CrB-type manganese monoboride; PBEsol; lattice constant a: 2.913 Å; lattice constant b: 7.531 Å; lattice constant c: 2.936 Å; density: 6.781 g/cm³; mean distance to the nearest neighbour: 1.970 Å; shortest distance from B to its first shell of neighbours: 1.801 Å [measured: a = 3.01, b = 7.639, c = 2.942 Å (single crystal, single-crystal X-ray diffraction, on the paper's own axes); MnB (Pnma): density 6.2 g/cm³ (288 K)]
monoclinic hafnium oxide (space group P21/c), +3% shear, axes [010] and [001]; LMBJ; computed band gap: 6.0 eV [measured: unstrained HfO2 (monoclinic, P21/c): band gap 6.0 eV (approximate)]